Calculated properties

Experimentally, ScPd2Sn (cubic L21 Heusler, Fm-3m) has a Debye temperature of 277 K (ceramic, calorimetric, relaxation calorimetry). According to PET-MAD-S 1.6 (machine-learned potential), ScPd2Sn (space group P6_3/mmc) has an elastic stiffness coefficient c44 of 23.08 GPa, a Poisson's ratio (Voigt–Reuss–Hill average) of 0.357, a polycrystalline longitudinal elastic wave velocity vl of 4.394 km s⁻¹, a transverse elastic wave velocity in the polycrystal of 2.072 km s⁻¹ and a Debye temperature from elastic wave velocities of 262.3 K. According to PET-OMat-S (machine-learned potential), SrRuFeO6 (space group P312) has an elastic stiffness coefficient c44 of 36.43 GPa, a Poisson's ratio (Voigt–Reuss–Hill average) of 0.326, a polycrystalline longitudinal elastic wave velocity vl of 5.469 km s⁻¹, a transverse elastic wave velocity in the polycrystal of 2.779 km s⁻¹ and a Debye temperature from elastic wave velocities of 384.5 K. At the PET-MAD-S 1.6 (machine-learned potential) level, BaAu3Bi3 (space group P6_3/m) shows an elastic stiffness coefficient c44 of 16.35 GPa, a Poisson's ratio (Voigt–Reuss–Hill average) of 0.356, a polycrystalline longitudinal elastic wave velocity vl of 2.328 km s⁻¹, a transverse elastic wave velocity in the polycrystal of 1.100 km s⁻¹ and a Debye temperature from elastic wave velocities of 120.4 K. At the MACE-MPA-0 (machine-learned potential) level, LiFeHf2O6 (space group R3) shows an elastic stiffness coefficient c44 of 44.75 GPa, an ω_max(Γ) of the simulation cell of 662.7 cm^-1, a Poisson's ratio (Voigt–Reuss–Hill average) of 0.309, a polycrystalline longitudinal elastic wave velocity vl of 5.190 km s⁻¹, a transverse elastic wave velocity in the polycrystal of 2.730 km s⁻¹ and a Debye temperature from elastic wave velocities of 400.8 K. According to PET-OMat-S (machine-learned potential), CaPd2NiGa4 (space group R-3m) has an elastic stiffness coefficient c44 of 21.26 GPa, a Poisson's ratio (Voigt–Reuss–Hill average) of 0.376, a polycrystalline longitudinal elastic wave velocity vl of 3.826 km s⁻¹, a transverse elastic wave velocity in the polycrystal of 1.708 km s⁻¹ and a Debye temperature from elastic wave velocities of 221.1 K. At the MACE-MPA-0 (machine-learned potential) level, CaY2Pd (space group P4/mmm) shows an elastic stiffness coefficient c44 of 19.16 GPa, a Poisson's ratio (Voigt–Reuss–Hill average) of 0.293, a polycrystalline longitudinal elastic wave velocity vl of 3.687 km s⁻¹, a transverse elastic wave velocity in the polycrystal of 1.993 km s⁻¹ and a Debye temperature from elastic wave velocities of 213.6 K. According to PET-MAD-S 1.6 (machine-learned potential), RbWCl6 (space group R-3m) has an elastic stiffness coefficient c44 of 6.69 GPa, a Poisson's ratio (Voigt–Reuss–Hill average) of 0.307, a polycrystalline longitudinal elastic wave velocity vl of 2.454 km s⁻¹, a transverse elastic wave velocity in the polycrystal of 1.296 km s⁻¹ and a Debye temperature from elastic wave velocities of 142.1 K. At the PBEsol level, K2BeGeCl6 (space group R3) shows an elastic stiffness coefficient c44 of 3.95 GPa, a Poisson's ratio (Voigt–Reuss–Hill average) of 0.327, a polycrystalline longitudinal elastic wave velocity vl of 2.413 km s⁻¹, a transverse elastic wave velocity in the polycrystal of 1.222 km s⁻¹ and a Debye temperature from elastic wave velocities of 132.2 K. At the PET-OMat-S (machine-learned potential) level, MgScIr2Ga2 (space group P-3m1) shows an elastic stiffness coefficient c44 of 56.44 GPa, a Poisson's ratio (Voigt–Reuss–Hill average) of 0.308, a polycrystalline longitudinal elastic wave velocity vl of 4.296 km s⁻¹, a transverse elastic wave velocity in the polycrystal of 2.263 km s⁻¹ and a Debye temperature from elastic wave velocities of 298.9 K. At the HSE06 level, Sc4MoAl3 (space group I4/mmm) shows an elastic stiffness coefficient c44 of 85.66 GPa and a Poisson's ratio (Voigt–Reuss–Hill average) of 0.234. At the PET-MAD-S 1.6 (machine-learned potential) level, Sr2CuGa (space group R3m) shows an elastic stiffness coefficient c44 of 13.90 GPa, a Poisson's ratio (Voigt–Reuss–Hill average) of 0.274, a polycrystalline longitudinal elastic wave velocity vl of 3.534 km s⁻¹, a transverse elastic wave velocity in the polycrystal of 1.970 km s⁻¹ and a Debye temperature from elastic wave velocities of 202.9 K. At the PBEsol level, MgYNiCu (space group F-43m) shows an elastic stiffness coefficient c44 of 29.02 GPa, a Poisson's ratio (Voigt–Reuss–Hill average) of 0.348, a polycrystalline longitudinal elastic wave velocity vl of 4.625 km s⁻¹, a transverse elastic wave velocity in the polycrystal of 2.233 km s⁻¹ and a Debye temperature from elastic wave velocities of 290.8 K. At the SevenNet-l3i5 (machine-learned potential) level, TaIr8 (space group I4/mmm) shows an elastic stiffness coefficient c44 of 156.6 GPa, a Poisson's ratio (Voigt–Reuss–Hill average) of 0.346, a polycrystalline longitudinal elastic wave velocity vl of 4.753 km s⁻¹, a transverse elastic wave velocity in the polycrystal of 2.308 km s⁻¹ and a Debye temperature from elastic wave velocities of 314.6 K. At the PET-OMat-S (machine-learned potential) level, Ir3Co4 (space group I4/mmm) shows an elastic stiffness coefficient c44 of 182.7 GPa, a Poisson's ratio (Voigt–Reuss–Hill average) of 0.233, a polycrystalline longitudinal elastic wave velocity vl of 5.102 km s⁻¹, a transverse elastic wave velocity in the polycrystal of 3.010 km s⁻¹ and a Debye temperature from elastic wave velocities of 427.2 K. According to r2SCAN, Sc2FeCo3 (space group P6_3/mmc) (remark: doubtful) has an elastic stiffness coefficient c44 of 36.09 GPa, a Poisson's ratio (Voigt–Reuss–Hill average) of 0.377, a polycrystalline longitudinal elastic wave velocity vl of 5.353 km s⁻¹, a transverse elastic wave velocity in the polycrystal of 2.378 km s⁻¹ and a Debye temperature from elastic wave velocities of 331.4 K. At the PBEsol level, ZnInAsSe (space group R3m) shows an elastic stiffness coefficient c44 of 22.75 GPa, a Poisson's ratio (Voigt–Reuss–Hill average) of 0.304, a polycrystalline longitudinal elastic wave velocity vl of 4.113 km s⁻¹, a transverse elastic wave velocity in the polycrystal of 2.181 km s⁻¹ and a Debye temperature from elastic wave velocities of 246.8 K. According to SevenNet-l3i5 (machine-learned potential), Fe5Co3Pt2 (space group P4/mmm) has an elastic stiffness coefficient c44 of 90.68 GPa, a Poisson's ratio (Voigt–Reuss–Hill average) of 0.336, a polycrystalline longitudinal elastic wave velocity vl of 3.761 km s⁻¹, a transverse elastic wave velocity in the polycrystal of 1.868 km s⁻¹ and a Debye temperature from elastic wave velocities of 271.0 K. At the PET-OMat-S (machine-learned potential) level, Nb2CrRu3 (space group R-3m) shows an elastic stiffness coefficient c44 of 42.09 GPa, an ω_max(Γ) of the simulation cell of 287.8 cm^-1, a Poisson's ratio (Voigt–Reuss–Hill average) of 0.378, a polycrystalline longitudinal elastic wave velocity vl of 5.641 km s⁻¹, a transverse elastic wave velocity in the polycrystal of 2.500 km s⁻¹ and a Debye temperature from elastic wave velocities of 339.1 K. According to PET-OMAD-S (machine-learned potential), Ti5S4 (space group I4/m) has an elastic stiffness coefficient c44 of 67.13 GPa, an ω_max(Γ) of the simulation cell of 383.3 cm^-1, a Poisson's ratio (Voigt–Reuss–Hill average) of 0.249, a polycrystalline longitudinal elastic wave velocity vl of 6.510 km s⁻¹, a transverse elastic wave velocity in the polycrystal of 3.763 km s⁻¹ and a Debye temperature from elastic wave velocities of 494.3 K. According to PET-OMAD-S (machine-learned potential), Ti4CuGa5 (space group P4/m) has an elastic stiffness coefficient c44 of 81.04 GPa, a Poisson's ratio (Voigt–Reuss–Hill average) of 0.285, a polycrystalline longitudinal elastic wave velocity vl of 5.295 km s⁻¹, a transverse elastic wave velocity in the polycrystal of 2.905 km s⁻¹ and a Debye temperature from elastic wave velocities of 392.7 K. According to PET-MAD-S 1.6 (machine-learned potential), La2PtPd (space group R-3m) has an elastic stiffness coefficient c44 of 23.22 GPa, a Poisson's ratio (Voigt–Reuss–Hill average) of 0.356, a polycrystalline longitudinal elastic wave velocity vl of 3.215 km s⁻¹, a transverse elastic wave velocity in the polycrystal of 1.522 km s⁻¹ and a Debye temperature from elastic wave velocities of 169.4 K. At the PET-OMat-S (machine-learned potential) level, Y4TaN5 (space group I4) shows an elastic stiffness coefficient c44 of 112.4 GPa, a Poisson's ratio (Voigt–Reuss–Hill average) of 0.194, a polycrystalline longitudinal elastic wave velocity vl of 6.449 km s⁻¹, a transverse elastic wave velocity in the polycrystal of 3.976 km s⁻¹ and a Debye temperature from elastic wave velocities of 544.7 K. According to MACE-MPA-0 (machine-learned potential), Sc5IrIn4 (space group P4/mmm) has an elastic stiffness coefficient c44 of 55.49 GPa, a Poisson's ratio (Voigt–Reuss–Hill average) of 0.283, a polycrystalline longitudinal elastic wave velocity vl of 4.189 km s⁻¹, a transverse elastic wave velocity in the polycrystal of 2.305 km s⁻¹ and a Debye temperature from elastic wave velocities of 275.1 K. According to MACE-MPA-0 (machine-learned potential), Rh2NiGa3 (space group P4/mmm) has an elastic stiffness coefficient c44 of 66.98 GPa, a Poisson's ratio (Voigt–Reuss–Hill average) of 0.364, a polycrystalline longitudinal elastic wave velocity vl of 4.982 km s⁻¹, a transverse elastic wave velocity in the polycrystal of 2.307 km s⁻¹ and a Debye temperature from elastic wave velocities of 325.0 K. According to PBEsol, Ca2H3Br (space group P-3m1) has an elastic stiffness coefficient c44 of 31.55 GPa, a Poisson's ratio (Voigt–Reuss–Hill average) of 0.229, a polycrystalline longitudinal elastic wave velocity vl of 5.265 km s⁻¹, a transverse elastic wave velocity in the polycrystal of 3.122 km s⁻¹ and a Debye temperature from elastic wave velocities of 422.6 K. According to PET-OMat-S (machine-learned potential), MgY4Te5 (space group I4/m) has an elastic stiffness coefficient c44 of 11.60 GPa, a Poisson's ratio (Voigt–Reuss–Hill average) of 0.334, a polycrystalline longitudinal elastic wave velocity vl of 3.728 km s⁻¹, a transverse elastic wave velocity in the polycrystal of 1.861 km s⁻¹ and a Debye temperature from elastic wave velocities of 202.4 K. According to MACE-MPA-0 (machine-learned potential), Pd6InBi2 (space group P-62m) has an elastic stiffness coefficient c44 of 26.89 GPa, a Poisson's ratio (Voigt–Reuss–Hill average) of 0.396, a polycrystalline longitudinal elastic wave velocity vl of 3.510 km s⁻¹, a transverse elastic wave velocity in the polycrystal of 1.457 km s⁻¹ and a Debye temperature from elastic wave velocities of 185.8 K. According to SevenNet-0 (machine-learned potential), ZrRh5Al4 (space group P4/mmm) has an elastic stiffness coefficient c44 of 48.04 GPa, a Poisson's ratio (Voigt–Reuss–Hill average) of 0.390, a polycrystalline longitudinal elastic wave velocity vl of 5.602 km s⁻¹, a transverse elastic wave velocity in the polycrystal of 2.378 km s⁻¹ and a Debye temperature from elastic wave velocities of 329.4 K. At the PET-MAD-S 1.6+D3(BJ) (machine-learned potential) level, Po2Bi2S (space group R-3m) shows an elastic stiffness coefficient c44 of 26.89 GPa and a Poisson's ratio (Voigt–Reuss–Hill average) of 0.283. According to SevenNet-0 (machine-learned potential), TiCo4Ni4 (space group I4/mmm) has an elastic stiffness coefficient c44 of 94.19 GPa, an ω_max(Γ) of the simulation cell of 253.6 cm^-1, a formation energy referenced to the I4/mmm phases of TiNi8 and TiCo8 of 55.54 meV atom⁻¹, a Poisson's ratio (Voigt–Reuss–Hill average) of 0.311, a polycrystalline longitudinal elastic wave velocity vl of 5.206 km s⁻¹ and a transverse elastic wave velocity in the polycrystal of 2.724 km s⁻¹. According to r2SCAN, NiRhF6 (space group P312) has an elastic stiffness coefficient c44 of 61.62 GPa, a largest atomic spin magnetic moment of 1.809 μB, a Poisson's ratio (Voigt–Reuss–Hill average) of 0.287, a polycrystalline longitudinal elastic wave velocity vl of 5.353 km s⁻¹, a transverse elastic wave velocity in the polycrystal of 2.928 km s⁻¹ and a Debye temperature from elastic wave velocities of 433.3 K. At the PET-OMAD-S (machine-learned potential) level, MgRh5Zn4 (space group P4/mmm) shows an elastic stiffness coefficient c44 of 107.2 GPa, a Poisson's ratio (Voigt–Reuss–Hill average) of 0.302, a polycrystalline longitudinal elastic wave velocity vl of 5.251 km s⁻¹, a transverse elastic wave velocity in the polycrystal of 2.796 km s⁻¹ and a Debye temperature from elastic wave velocities of 391.6 K.